{"compound": "CsFeO2", "space_group": "Ima2, orthorhombic", "method": "r2SCAN+U", "largest atomic magnetic moment [μB]": 3.67, "net magnetization [T]": 0.00, "energy by which FM order is favored over the best competing order [meV per magnetic atom]": -348, "experiment": "CsFeO2 (Pbca): ordered moment = 3.9 μB (for Fe, neutron powder diffraction)"}
{"compound": "CsTcBr3", "space_group": "P63/mmc, hexagonal", "method": "r2SCAN+rVV10", "remark": "the magnetic order is undecided", "largest atomic magnetic moment [μB]": 0.16, "net magnetization [T]": 0.02, "magnitude of the spin polarization at the Fermi level [%]": 79, "energy by which FM order is favored over the best competing order [meV per magnetic atom]": -11}
{"compound": "VMnCoAl", "space_group": "P42/mmc, tetragonal", "method": "DFT (PBE)", "largest atomic magnetic moment [μB]": 0.60, "net magnetization [T]": 0.00, "magnitude of the spin polarization at the Fermi level [%]": 94}
{"compound": "Fe2O3", "space_group": "C2/m, monoclinic", "method": "PBE+U", "largest atomic magnetic moment [μB]": 3.80, "net magnetization [T]": 0.00, "energy by which FM order is favored over the best competing order [meV per magnetic atom]": -310, "experiment": "Fe2O3 (hematite, R-3c): ordered moment = 4.9 μB (for Fe, bulk); Fe2O3 (γ, maghemite, spinel, Fd-3m): saturation magnetisation = 0.503 T (298 K, approximate, bulk value)"}
{"compound": "MnBr2", "space_group": "P-3m1, trigonal", "method": "r2SCAN+U+rVV10", "largest atomic magnetic moment [μB]": 4.57, "net magnetization [T]": 0.00, "energy by which FM order is favored over the best competing order [meV per magnetic atom]": -1, "experiment": "ordered moment = 5 μB (CdI2 type, for Mn)"}
{"compound": "CeIr6B5", "space_group": "P-6", "method": "DFT (r2SCAN)", "largest atomic magnetic moment [μB]": 0.82, "net magnetization [T]": 0.07, "magnitude of the spin polarization at the Fermi level [%]": 30, "energy by which FM order is favored over the best competing order [meV per magnetic atom]": 1.3}
{"compound": "alpha-CoI2", "space_group": "P-3m1", "method": "r2SCAN+rVV10", "largest atomic magnetic moment [μB]": 2.50, "net magnetization [T]": 0.00, "energy by which FM order is favored over the best competing order [meV per magnetic atom]": -10.2}
{"compound": "NiTcO3", "space_group": "R-3", "method": "DFT (r2SCAN)", "remark": "the magnetic order is undecided", "largest atomic magnetic moment [μB]": 1.55, "net magnetization [T]": 0.00, "energy by which FM order is favored over the best competing order [meV per magnetic atom]": -217}
{"compound": "Ti4O5", "space_group": "I4/m", "method": "r2SCAN+U", "largest atomic magnetic moment [μB]": 0.88, "net magnetization [T]": 0.00, "energy by which FM order is favored over the best competing order [meV per magnetic atom]": -231}
{"compound": "GdMgAgZn", "space_group": "F-43m", "method": "DFT (PBE)", "largest atomic magnetic moment [μB]": 7.04, "net magnetization [T]": 0.00, "magnitude of the spin polarization at the Fermi level [%]": 0.0, "energy by which FM order is favored over the best competing order [meV per magnetic atom]": -12}
{"compound": "Ce3Ga2B12", "space_group": "Cmmm, orthorhombic", "method": "DFT (r2SCAN)", "remark": "the magnetic order is undecided", "largest atomic magnetic moment [μB]": 1.00, "net magnetization [T]": 0.06, "magnitude of the spin polarization at the Fermi level [%]": 39, "energy by which FM order is favored over the best competing order [meV per magnetic atom]": -17}
{"compound": "TiBr2", "space_group": "Fd-3m", "method": "r2SCAN+U+rVV10", "largest atomic magnetic moment [μB]": 1.62, "net magnetization [T]": 0.00, "energy by which FM order is favored over the best competing order [meV per magnetic atom]": -21}
{"compound": "La4Co2O9", "space_group": "C2, monoclinic", "method": "r2SCAN+U", "largest atomic magnetic moment [μB]": 2.88, "net magnetization [T]": 0.00}
{"compound": "Ba2La2Co4O11", "space_group": "Pmmm, orthorhombic", "method": "DFT (r2SCAN)", "largest atomic magnetic moment [μB]": 2.71, "net magnetization [T]": 0.00, "energy by which FM order is favored over the best competing order [meV per magnetic atom]": -119}
{"compound": "LaAcNiO4", "space_group": "Cmc21, orthorhombic", "method": "DFT (r2SCAN)", "largest atomic magnetic moment [μB]": 1.52, "net magnetization [T]": 0.00, "energy by which FM order is favored over the best competing order [meV per magnetic atom]": -184.4}
{"compound": "Co2O(PO4)", "space_group": "P4122, tetragonal", "method": "DFT (r2SCAN)", "largest atomic magnetic moment [μB]": 2.77, "net magnetization [T]": 0.00, "energy by which FM order is favored over the best competing order [meV per magnetic atom]": -125}
{"compound": "Cs2NaFeCl6 double perovskite", "method": "DFT (PBE)", "largest atomic magnetic moment [μB]": 3.87, "net magnetization [T]": 0.00, "energy by which FM order is favored over the best competing order [meV per magnetic atom]": -9, "experiment": "ordered moment = 3.4 μB (for Fe, 1.5 K, neutron powder diffraction)"}
{"compound": "CsVBr3", "space_group": "P63/mmc, hexagonal", "method": "r2SCAN+rVV10", "largest atomic magnetic moment [μB]": 2.49, "net magnetization [T]": 0.00, "energy by which FM order is favored over the best competing order [meV per magnetic atom]": -123, "experiment": "ordered moment = 1.8 μB (CsNiCl3 type, for V, extrapolated to 0 K, neutron diffraction)"}
{"compound": "Rb2AgCuF6", "space_group": "P4/mmm", "method": "DFT (r2SCAN)", "largest atomic magnetic moment [μB]": 0.94, "net magnetization [T]": 0.08, "magnitude of the spin polarization at the Fermi level [%]": 0.0, "energy by which FM order is favored over the best competing order [meV per magnetic atom]": 8}
{"compound": "Mn2FeGe", "space_group": "Cmcm", "method": "DFT (r2SCAN)", "largest atomic magnetic moment [μB]": 3.18, "net magnetization [T]": 1.92, "magnitude of the spin polarization at the Fermi level [%]": 14, "energy by which FM order is favored over the best competing order [meV per magnetic atom]": 40}
{"compound": "Mn3Fe2SiO8", "space_group": "Imm2", "method": "r2SCAN+U", "largest atomic magnetic moment [μB]": 4.14, "net magnetization [T]": 0.38}
{"compound": "U2SbN2", "space_group": "I4/mmm, tetragonal", "method": "DFT (r2SCAN)", "largest atomic magnetic moment [μB]": 1.37, "net magnetization [T]": 0.37, "magnitude of the spin polarization at the Fermi level [%]": 98, "energy by which FM order is favored over the best competing order [meV per magnetic atom]": 29}
{"compound": "NaCrSe2", "space_group": "R-3m, rhombohedral", "method": "DFT (r2SCAN)", "largest atomic magnetic moment [μB]": 2.97, "net magnetization [T]": 0.42, "energy by which FM order is favored over the best competing order [meV per magnetic atom]": 0.0, "experiment": "ordered moment = 2.36 μB (for Cr, powder neutron diffraction), saturation moment per atom = 0.75 μB (single crystal, in a saturating field, 2 K, SQUID magnetometry)"}
{"compound": "Ni2(BO3)(NO3)", "space_group": "R32, rhombohedral", "method": "r2SCAN+U", "largest atomic magnetic moment [μB]": 1.66, "net magnetization [T]": 0.00, "energy by which FM order is favored over the best competing order [meV per magnetic atom]": -10}